DFT results

| formula | space group | case | method | remark | result | lab value |
|---|---|---|---|---|---|---|
| Ga10Al6PSe13S2 | P3m1, trigonal | far configuration | B3LYP | doubtful: the moment doesn't fit the electron count, so bands are partly filled on this k-mesh | calculated widest gap near the Fermi level 0.497 eV; calculated gap between filled and empty levels 0.000 eV; net spin moment of the cell 1.5 μB; largest spin moment on one atom 0.255 μB | - |
| ReO3-type tungstic oxide | - | - | MS-B86bl | - | calculated widest gap near the Fermi level 0.716 eV; calculated gap between filled and empty levels 0.716 eV | WO3 (P21/c): band gap 2.6 eV (bulk) |
| YGa2AlN4 | Pmm2, orthorhombic | N-site S (next to 2 Al and 2 Ga), 25% S-doped | r2SCAN+SOC | - | calculated widest gap near the Fermi level 1.277 eV; calculated gap between filled and empty levels 0.000 eV | - |
| In2Ga3N5 | Cm | - | WC | - | calculated widest gap near the Fermi level 0.259 eV; calculated gap between filled and empty levels 0.259 eV | In2Ga3N5 (alloy, P63mc): band gap 2.05 eV (film, optical transmission) |
| Bi2O2Se | I4/mmm | - | hybrid DFT (HSE06) | - | calculated widest gap near the Fermi level 1.123 eV; calculated gap between filled and empty levels 1.123 eV | - |
| cesium octahydridotriborate (CsB3H8) | Cmcm, orthorhombic | - | HSEsol | - | calculated widest gap near the Fermi level 7.020 eV; calculated gap between filled and empty levels 7.020 eV | - |
| SrBi2TiO6 | R3, rhombohedral | Bi-site Ge (6-fold site), site fraction 1/6 | r2SCANh | - | calculated widest gap near the Fermi level 1.270 eV; calculated gap between filled and empty levels 1.270 eV; net spin moment of the cell 1 μB; largest spin moment on one atom 0.324 μB | - |
| wurtz-stannite MgCu2SiS4 | - | Mg-site Ta, site fraction 1/4 | hybrid DFT (HSE06) | - | calculated widest gap near the Fermi level 1.422 eV; calculated gap between filled and empty levels 1.017 eV; net spin moment of the cell 1 μB; largest spin moment on one atom 0.567 μB | undoped MgCu2SiS4 (orthorhombic, Pmn21): band gap 3.2 eV |
| Mg2Zn4Se3Te3 | Cm, monoclinic | neutral Se vacancy defect (site 2 of 3), simulation box of 36 atoms | hybrid DFT (HSE06) | - | calculated widest gap near the Fermi level 1.922 eV; calculated gap between filled and empty levels 1.922 eV | - |
| Mg4CdTe5 | Cm | - | hybrid DFT (HSE06) | - | calculated widest gap near the Fermi level 2.534 eV; calculated gap between filled and empty levels 2.534 eV | - |
| calcium metastannate (CaSnO3) | R-3, rhombohedral | - | DD-r2SCANH | - | calculated widest gap near the Fermi level 6.167 eV; calculated gap between filled and empty levels 6.167 eV | band gap 4.4 eV (powder, optical absorption) |
| Mg3Zn3S4Te2 | P3m1, trigonal | - | hybrid DFT (HSE06) | - | calculated widest gap near the Fermi level 1.113 eV; calculated gap between filled and empty levels 1.113 eV | - |
| Cs2AgNbSe4 | C2/c, monoclinic | Se-site I, site fraction 1/16 | hybrid DFT (HSE06) | - | calculated widest gap near the Fermi level 1.317 eV; calculated gap between filled and empty levels 1.294 eV; net spin moment of the cell 1 μB; largest spin moment on one atom 0.663 μB | - |
| YSc2GaN4 | Pm | Mg substituting for Sc (site 2 of 2), 1 in 8 | DFT (LDA) | - | calculated widest gap near the Fermi level 1.480 eV; calculated gap between filled and empty levels 0.000 eV | - |
| AsP3 | R3, rhombohedral | - | RS-DDH | - | calculated widest gap near the Fermi level 1.607 eV; calculated gap between filled and empty levels 1.607 eV | - |
| Ba3SiO5 | I4/mcm | Sc substituting for Ba (10-fold site), 1 in 12 | GW (G0W0@HSE06) | - | calculated widest gap near the Fermi level 3.088 eV; calculated gap between filled and empty levels 2.279 eV | - |